Simulation summary

Ta4W3 in Fmmm | PET-MAD-S 1.6 (machine-learned potential) | cell volume per atom 17.1 Å³ per atom
Ag2In2STe3 in C2 | DFT-HSE06 | computed widest band gap in the vicinity of the Fermi level 1.046 eV | computed highest occupied to lowest unoccupied eigenvalue gap 1.046 eV
Pt3SeS5 in Cm, atomically thin sheet, number of layers: 2 | rVV10 | cleavage energy 0.52 J/m2
SrTe2 in I4/mcm, neutral lithium interstitial, in the tellurium-rich limit, using a cell of 48 atoms | DFT-r2SCAN | formation energy E_f -0.32 eV
SrPt2CuSi2 in P-3m1, (10-10) surface, 14.4 Å thick film | mBEEF (remark: doubtful: it includes the strain energy of another functional's geometry) | surface energy σ 1.60 J/m2
Y2Pd3RhGe4 in P-4m2, neutral missing palladium atom (5-fold site), supercell size: 40 atoms | DFT-PBEsol | DOS near EF (about ±0.4 eV) 0.494 states/eV per atom
Pb3Se2Te in P-3m1, (10-10) surface, 11.4 Å thick film | DFT-PBEsol | computed minimum direct energy gap 0.764 eV
SrIrIn4 in Pmma | DFT (LDA) | cell volume per atom 22.9 Å³ per atom
ZnMn2Te4 in I41/amd, aluminum-on-zinc substitution, 1/4 substitution | DFT-PBEsol | energy of substitution 0.11 eV
ZrPt4Pd in Cmcm | PET-OMAD-S (machine-learned potential) | formation energy from the elements -0.71 eV/atom
CeSn in P63/mmc, (10-10) surface, 11.3 Å thick film | DFT-r2SCAN | average nearest-neighbor distance 3.080 Å | geometric slab thickness excluding atomic radii 7.225 Å | shortest nearest-neighbor distance 3.062 Å
Pt2Co3NiCu2Ru8 in I4mm | SevenNet-l3i5 (machine-learned potential) | excess enthalpy over a mechanical mixture of P4mm PtNi2CuRu4 and P4mm PtCo2CuRu4 -6.894 meV per atom
Hg2ZnSe3 in P3m1, P substituting for Se (next to 4 Hg), 1 in 12 | PET-MAD-S 1.6+D3(BJ) (machine-learned potential) | energy of substitution 1.07 eV
AgBrCl, neutral Ag vacancy in a sheet, 36-atom cell, from the pure elements | DFT-PBEsol | formation energy E_f 1.36 eV
MgMnSn4 in Fmmm | PBEsol+DMFT | max. long-lived d moment (PM state) 2.516 μB | largest instantaneous d-electron local moment 2.991 μB
RaI2Br2 in P1 | DFT-PBEsol | cell volume per atom 38.5 Å³ per atom
normal spinel Mg2SnO4 | MACE-MPA-0 (machine-learned potential) | formation energy from the elements -2.38 eV/atom
NiAg2Cu4 in R3m | DFT-PBEsol | formation energy from the elements 0.12 eV/atom
TaNbCl6Br2 in C2 | r2SCAN+D3(BJ) | cell volume per atom 25.7 Å³ per atom
Hf4Fe4Ir2Rh2AlIn3 in Fmm2 | DFT-PBEsol | cell volume per atom 15.2 Å³ per atom
Sc3RhAl3Sn2, slab model of the (10-10) surface, thickness ≈ 12 Å, indices referred to the ordered cell, Lu substituted for the outermost Sc | DFT-r2SCAN | DOS near EF (about ±0.2 eV) 0.477 states/eV per atom
Mg3Cu2Zn2P4 in P-3m1, neutral missing phosphorus atom (7-fold site), supercell size: 33 atoms | DFT-HSE06 | DOS near EF (about ±0.4 eV) 0.122 states/eV per atom
Ag3SiTe4 in I-42m, (100) surface, 12.3 Å thick film | DFT-r2SCAN | average nearest-neighbor distance 2.643 Å | geometric slab thickness excluding atomic radii 12.10 Å | shortest nearest-neighbor distance 2.495 Å
ZnAl2Se4 in Fd-3m | MACE-MPA-0+D3(BJ) (machine-learned potential) | cell volume per atom 20.8 Å³ per atom [expt.: ZnAl2Se4 (I-4): volume = 23.58 Å³/atom (diffraction)]
Zr2N2Te in P63/mmc, (11-20) surface, 3.7 Å thick film | r2SCAN+SOC | computed minimum direct energy gap 1.168 eV
VPtGa in Cmcm, W substituting for V, 1 in 8 | DFT-r2SCAN | DOS near EF (about ±0.4 eV) 0.611 states/eV per atom | spin polarization ratio near the Fermi energy 2.96 % | net spin magnetic moment per cell 0.788 μB | largest on-site spin moment 2.171 μB
Y4AsSe3 in Pm-3m, gadolinium-on-yttrium substitution (next to 2 As and 4 Se), 1/16 substitution | AM05+U+SOC | DOS near EF (about ±0.4 eV) 0.434 states/eV per atom | net spin magnetic moment per cell 7.154 μB | largest on-site spin moment 6.892 μB | largest magnitude of the atomic orbital moment μL 0.003 μB
ScCr2Te4 in C2/m, (001) surface, 12.2 Å thick film | DFT-r2SCAN | net magnetic moment μ 1.00 Bohr magnetons per atom
MoNiCu2 in P4mm, Pt substituting for Ni, 1 in 8 | DFT-PBEsol | energy of substitution -0.42 eV
VO2 in Cmcm, (110) surface, 4.7 Å thick film | WC | electron work function 5.66 eV [expt.: VO2 (P21/c): work function = 4.81 eV]
NaBaSr3Ta3O12 in R-3m | DFT-PBEsol | mean electronic dielectric constant ε∞ 4.651 | polarization-averaged long-wavelength refractive index 2.157 | signed birefringence (nε − nω) -0.005
Ge2Si3C5 in Imm2, sheet, 1 layer | MS-B86bl (remark: doubtful) | electron work function 4.50 eV